DFT results

According to LDA, TaV5C4Si2 (P-3m1, No. 164) has a volume of 10.6 Å³/atom.
At the LDA level, zincblende InAs (F-43m, No. 216) (+1.5% uniaxial strain along [111]) shows a volume of 27.6 Å³/atom. In the lab, unstrained InAs (F-43m) shows a volume of 27.79 Å³/atom (diffraction).
According to PBE, W2Ga3 (P4/m) has a volume of 15.6 Å³/atom.
At the PET-OMAD-S (machine-learned potential) level, ZnSiN2 (P3m1, No. 156) (+1.6% uniaxial strain along [1-100]) shows a volume of 10.5 Å³/atom.